half-Heusler HfPtGe (space group #216) by LDA (VWN) -> theoretical band-gap energy 1.17 eV
trigonal ordered Mg₀.₅Zn₀.₅S₀.₇₅Se₀.₂₅ (space group #156) by HSE06 hybrid DFT -> theoretical band-gap energy 3.00 eV
orthorhombic RuCuAl₄ (space group #65), under biaxial strain of -1% in the (100) plane by DFT (PBE) -> theoretical band-gap energy 0.00 eV
Bi₅SbTe₉, sheet, -0.5% in-plane biaxial strain by HSEsol -> theoretical band-gap energy 1.28 eV
theta-TaN, under 9 GPa pressure by WC -> theoretical band-gap energy 0.00 eV [measured: TaN (ε, hexagonal B35) at ambient pressure: band gap 0 eV (a metal, no gap)]
rhombohedral ordered Mg₀.₂Zn₀.₈S (space group #160), under biaxial strain of +1.5% in the (0001) plane by DFT (PBE) -> theoretical band-gap energy 2.08 eV
rhombohedral GaAlO₃ (space group #148) by r2SCAN+D3(BJ) -> theoretical band-gap energy 4.48 eV [measured: GaAlO3 (alloy, R-3c): band gap 6.45 eV (film, XPS energy-loss onset)]
calcite-type MgCO₃, under biaxial strain of -1.5% in the (112̄0) plane by DFT (PBE) -> theoretical band-gap energy 5.01 eV
rock salt MgS (space group #225), under uniaxial strain of -1.5% in the [001] direction, other dimensions fixed by HSEsol -> theoretical band-gap energy 3.73 eV
hexagonal HgO (space group #186) by PBEsol+D3(BJ) (remark: doubtful: it relaxed to a cell whose proportions differ from the given one's by over 8%) -> theoretical band-gap energy 0.00 eV [measured: HgO (Pnma): band gap 1.9 eV (powder)]
monoclinic ScInCd₂Al₂O₈ (space group #6), under 3 GPa pressure by DFT (PBE) -> theoretical band-gap energy 1.64 eV
rhombohedral ZrSiC₂ (space group #160) by HSE06@PBE -> theoretical band-gap energy 1.77 eV
cubic MgTe (space group #216) by HSE06@PBE -> theoretical band-gap energy 3.24 eV [measured: band gap 3.4 eV (zincblende, direct, low temperature)]
SiI4 (space group P-43m) by SCAN -> theoretical band-gap energy 2.14 eV
rhombohedral Ga₂CO (space group #160) by HSE06 hybrid DFT -> theoretical band-gap energy 0.00 eV
tetragonal Zr₈N₅ (space group #115) by AM05 -> theoretical band-gap energy 0.00 eV